Simulation summary

According to DFT (r2SCAN), ThTc4Ge2 (Pnnm) has an energy of formation of -0.4 eV per atom.
At the DFT (r2SCAN) level, Sc₃Ga₄TiO₁₂ (scandium gallium titanium oxide) (P-1) shows an energy of formation of -2.9 eV per atom.
According to DFT (r2SCAN), Cu2Au5In (I4/mmm) has an energy of formation of -0.1 eV per atom.
At the r²SCAN+U level, CuFeO(PO4) (Pnma) shows an energy of formation of -1.9 eV per atom.
At the DFT (r2SCAN) level, Ca₂Al₂Ge₂Te (P6₃/mmc) shows an energy of formation of -0.9 eV per atom.
At the DFT (r2SCAN) level, Zr3In2N2 (P-3m1) shows an energy of formation of -1.2 eV per atom.
According to r²SCAN+rVV10, KCuTe (potassium copper telluride) (P6₃/mmc) has an energy of formation of -0.7 eV per atom.
At the r²SCAN+rVV10 level, AgIn₃Te₂Se₃ (P1) shows an energy of formation of -0.5 eV per atom.
At the DFT (PBEsol) level, VW₈In intermetallic (I4/mmm) shows an energy of formation of 0.0 eV per atom.
According to DFT (r2SCAN), TiAs2 (I4/mcm) has an energy of formation of -0.7 eV per atom.
According to r²SCAN+rVV10, EuHg₄P₁₂Te (P-6) has an energy of formation of -0.1 eV per atom.
According to DFT (r2SCAN), LuMn₂₆Co₂₇ intermetallic (R3m) has an energy of formation of -0.1 eV per atom.
According to OFR2, Ti6TaZn3Ga18 (P4mm) has an energy of formation of -0.3 eV per atom.
At the DFT (r2SCAN) level, apatite-type Gd₅Si₃O₁₂N shows an energy of formation of -3.3 eV per atom.
According to DFT (r2SCAN), TlSr₂NbO₆ (thallium strontium niobium oxide) (P2₁/c) has an energy of formation of -2.6 eV per atom.
According to DFT (r2SCAN), Hg₂CdZnS₄ (mercury cadmium zinc sulfide) (P-4m2) has an energy of formation of -0.5 eV per atom.
According to DFT (r2SCAN), Ag₂AlO₂ (silver aluminum oxide) (R-3m) has an energy of formation of -1.7 eV per atom.
At the DFT (r2SCAN) level, LiMg₃Pd₈Sn₄ intermetallic (Pm-3m) shows an energy of formation of -0.7 eV per atom.
According to DFT (r2SCAN), Ta₃Co₂Si (tantalum cobalt silicide) (Fd-3m) has an energy of formation of -0.4 eV per atom.
According to r²SCAN+U, Ba₂Ti₁₃O₂₂ (barium titanium oxide) (Cc) has an energy of formation of -3.2 eV per atom.
According to DFT (r2SCAN), ScZr₂₉In₅CBi₁₈ (P312) has an energy of formation of -0.5 eV per atom.
According to r²SCAN+D4, Bi₃Se₄ (bismuth selenide) (R-3m) has an energy of formation of -0.3 eV per atom. Measurements on it find a formation enthalpy of -204.5 kJ/mol (powder, 298 K, EMF of concentration cells).
At the r²SCAN+rVV10 level, rutile-type zirconium oxide (P4₂/mnm) shows an energy of formation of -3.7 eV per atom. Experiment gives ZrO2 (baddeleyite, P21/c) a formation enthalpy of -258.2 kcal/mol.
At the MS2 level, type-I clathrate Ba₄Ag₃Si₂₀ shows an energy of formation of -0.1 eV per atom.
According to DFT (r2SCAN), Heusler LiPd₂Si has an energy of formation of -0.7 eV per atom.
According to DFT (r2SCAN), MgCr₃N₄ (magnesium chromium nitride) (Pm-3m) has an energy of formation of -0.8 eV per atom.
According to r²SCAN+rVV10, NaW₃S₇ (sodium tungsten sulfide) (P1) has an energy of formation of -0.9 eV per atom.
At the r²SCAN+U+rVV10 level, V2W3O14 (R-3m) shows an energy of formation of -2.2 eV per atom.
At the r²SCAN+U level, BeCoRhO₄ (beryllium cobalt rhodium oxide) (Pnma) shows an energy of formation of -1.6 eV per atom.
At the DFT (r2SCAN) level, rubidium fluoride (P6₃/mmc) shows an energy of formation of -2.8 eV per atom. Experiment gives RbF (Fm-3m) a formation enthalpy of -549.3 kJ/mol (298 K).
According to DFT (r2SCAN), La2CdAs2P2 (P21) has an energy of formation of -1.1 eV per atom.
According to r²SCAN+rVV10, Cs₂AsP₂ (Fmmm) has an energy of formation of -0.6 eV per atom.